Simulation summary

Formula & Space group & System & Functional & Result \\
\hline
Pd$_5$Ca(20$\bar{2}$1) surface & P6/mmm & - & r2SCAN & work function 4.24 eV \\
PdRuSbTe3 & P21 & (001) surface & r2SCAN+rVV10 & surface energy 0.73 J/m2 \\
ScFeSr$_2$O$_5$ & P2$_1$/c & - & r2SCAN+U & density 4.64 g/cm³; energy above competing phases 32 meV/atom \\
Zn$_3$Na$_4$S$_5$(0 0 1) surface & Pnma & - & r2SCAN & surface energy 0.48 J/m2 \\
V$_2$TeO$_7$(0 1 1) surface & P2$_1$2$_1$2$_1$ & - & r2SCAN & surface energy 0.34 J/m2 \\
Ni$_3$Mn$_2$Si(20$\bar{2}$3) surface & P6$_3$/mmc & - & r2SCAN & surface energy 2.22 J/m2 \\
Cd3TeO6 & R-3 & - & HSE06 & calculated least direct gap 2.48 eV \\
SrBaCs$_2$I$_6$ & P2$_1$/c & - & an estimate of Ce³⁺'s light (PBEsol ΔSCF and a learned potential's force constants) & estimated Stokes shift of Ce³⁺ 0.20 eV; estimated width of each of Ce³⁺'s two emission bands at 300 K 169 meV \\
CuN$_2$AsF$_6$ & Pna2$_1$ & - & r2SCAN+rVV10 & formation energy -1.68 eV/atom \\
Ti23N30 & C2/m & (001) surface, slab: large & RPBE & adsorption energy of Cl by RPBE 0.07 eV \\
SrO & P63/mmc & - & r2SCAN & hole self-trapping energy 0.27 eV; depth of the self-trapped hole's level 1.10 eV \\
FeMg$_{11}$GdSi$_{11}$O$_{36}$ & P1 & - & HSE06 & calculated band gap 3.64 eV \\